| Crystal | Space group | Case | Method | Remark | Result | measured |
|---|---|---|---|---|---|---|
| Ga5AlP6 | P3m1 | - | PBE | - | volume per atom 21.2 Å^3/atom | - |
| Y3PbC | Pm-3m | - | LDA | - | Poisson's ratio (Hill) 0.203; polycrystalline longitudinal sound velocity 4.983 km/s; polycrystalline transverse sound velocity 3.042 km/s; Debye temperature (elastic) 355.4 K | - |
| Ag3Cu3Sn2 | Pm | - | WC | - | N(E) within ~0.2 eV of E_F 0.260 states/eV per atom | - |
| Ga3P2Sb | P2/m | - | PBEsol | - | formation energy 0.03 eV atom⁻¹ | - |
| CrNb2CN2 | Immm | +3.6% biaxial strain in the (001) plane | AM05 | - | N(E) within ~0.2 eV of E_F 0.550 states/eV per atom; degree of spin polarisation around E_F 16.12 %; largest atomic spin magnetic moment 2.124 μ_B | - |
| ordered Ba0.5Sr0.5ZrO3 | Fm-3m | - | PBEsol | - | volume per atom 14.4 Å^3/atom | - |
| SrPbGeO4 | P212121 | +0.75% biaxial strain in the (010) plane | PBE | - | energy relative to the unstrained structure 0.553 meV atom⁻¹; direction-averaged in-plane stress σ_ip (positive for tension) 0.948 GPa | - |
| CdZn2S2Se | I-4m2 | under uniaxial strain of +1% in the [100] direction | Stillinger-Weber (force field) | - | energy relative to the unstrained structure 0.676 meV atom⁻¹; uniaxial tensile stress (negative in compression) 0.966 GPa | - |
| chalcopyrite lithium thioindate | I-42d | - | LDA | - | calculated lowest direct bandgap 2.009 eV | LiInS2 (orthorhombic, Pna21): band gap = 3.57 eV |
| ScNi3 | Pm-3m | using the ScPt3 cell parameters | PET-OMat-S (machine-learned potential) | - | polycrystalline longitudinal sound velocity 3.716 km/s; polycrystalline transverse sound velocity 2.414 km/s; Debye temperature (elastic) 312.5 K | - |
| La2NiAlO6 | P4/mmm | - | PBEsol | - | N(E) within ~0.2 eV of E_F 0.100 states/eV per atom; degree of spin polarisation around E_F 1.36 % | - |
| Ge2SiN4 | P21/m | (001) biaxial strain, ε_∥ = +2.4%, ε_⊥ = 0 | HSE06@PBE | - | calculated E_gap 4.04 eV | - |
| Mg6Zn2BN | P4/mmm | - | MACE-MPA-0 (machine-learned potential) | - | stiffness matrix element C44 20.75 GPa | - |
| ordered Ba0.5Sr0.5TiO3 | Fm-3m | +1.5% biaxial strain parallel to (001) | GLLB-SC | doubtful | directional harmonic mean hole mass ⟨1/m_h*⟩⁻¹ 1.564 m0 | - |
| CuGaCd | Pmmm | -1.5% biaxial strain in the (001) plane | PBEsol | - | lattice parameter a 2.732 Å; b-axis lattice constant 4.059 Å; length of lattice vector c 4.651 Å; density ρ 7.909 g/cm³; mean NN distance 2.530 Å; minimum first-shell distance around Cu 2.446 Å | - |
| bismuth antimonate | Cmmm | - | WC | doubtful: it includes the strain energy of another functional's geometry | formation energy -1.29 eV atom⁻¹ | - |
| nickel(II) oxide | - | 2D sheet, using the SnO cell parameters | PBE | - | work function Φ 4.93 eV | - |
| ordered Si0.5Ge0.5 | P63/mmc | - | revPBE | - | formation energy 0.37 eV atom⁻¹ | - |
| Mg3Zn4O7 | R3m | +2% biaxial strain parallel to (11-20) | PBE | - | directional harmonic mean hole mass ⟨1/m_h*⟩⁻¹ 0.719 m0; energy relative to the unstrained structure 6.402 meV atom⁻¹; direction-averaged in-plane stress σ_ip (positive for tension) 4.312 GPa | - |
| CuAl7 | C2/m | at 3 GPa | PBEsol | - | volume per atom 15.0 Å^3/atom | - |
| AgBiO2 | R-3m | - | SevenNet-0 (machine-learned potential) | - | formation energy -0.68 eV atom⁻¹ | - |
| ordered Cd2P3I0.5Cl0.5 | C2 | +1.6% biaxial strain parallel to (010) | PBE0@PBE | - | calculated E_gap 2.50 eV | - |
| MgGeN2 | I-42d | - | LAK | - | volume per atom 12.0 Å^3/atom | - |
| Ge2HfTiO6 | Fm-3m | - | PBEsol | - | calculated lowest direct bandgap 1.695 eV | - |
| dimagnesium carbide | Fm-3m | - | WC | - | volume per atom 13.3 Å^3/atom | - |
| rutile tin dioxide | P42/mnm | - | PBEsol | - | stiffness matrix element C44 89.09 GPa; Poisson's ratio (Hill) 0.300; polycrystalline longitudinal sound velocity 6.711 km/s; polycrystalline transverse sound velocity 3.584 km/s; Debye temperature (elastic) 517.6 K | C44 = 103.1 GPa (cassiterite (rutile structure), 298 K), Poisson's ratio = 0.291 (polycrystal, 293 K), longitudinal speed of sound = 7.02 km/s (rutile), transverse speed of sound = 3.4 km/s (cassiterite), Debye temperature = 554.8 K (rutile, 298 K, from elastic constants, Hill average of measured single-crystal constants) |
| Mo3ZrS8 | P-6m2 | - | GFN1-xTB (tight binding) | doubtful: it relaxed to a cell whose proportions differ from the given one's by over 8% | Hill shear modulus 20.96 GPa; isotropic Young's modulus in the Voigt–Reuss–Hill (VRH) scheme 55.63 GPa; stiffness matrix element C11 138.8 GPa; stiffness matrix element C12 51.16 GPa; stiffness matrix element C13 14.09 GPa | - |
| CaTaO3 | Pm-3m | - | PBEsol | - | density ρ 7.050 g/cm³; mean NN distance 2.159 Å; lattice parameter a 3.987 Å; mean bond length between the Ca site and its 12 nearest neighbours 2.819 Å | - |
| ZrSe2 | P-3m1 | - | r2SCAN | - | calculated lowest direct bandgap 1.236 eV | smallest direct gap = 1.61 eV |
| h-BN | P63/mmc | +0.5% biaxial strain in the (0001) plane | TPSS | doubtful | directional harmonic mean hole mass ⟨1/m_h*⟩⁻¹ 0.946 m0 | - |
| titanium nitride | - | - | MACE-MPA-0 (machine-learned potential) | - | Hill shear modulus 163.9 GPa; isotropic Young's modulus in the Voigt–Reuss–Hill (VRH) scheme 401.4 GPa; stiffness matrix element C11 542.8 GPa; stiffness matrix element C12 92.23 GPa; stiffness matrix element C44 132.3 GPa; Poisson's ratio (Hill) 0.224 | shear modulus = 173 GPa (Brillouin scattering), Young's modulus = 450 GPa (298 K), C11 = 625 GPa (cubic), C12 = 165 GPa (cubic), C44 = 163 GPa (cubic), Poisson's ratio = 0.222 (ceramic, hot isostatically pressed at 180 MPa, about 99.3% dense, vibrating discs) |
| PbMgS2 | P3m1 | - | HSE06@PBE | - | calculated E_gap 1.79 eV | - |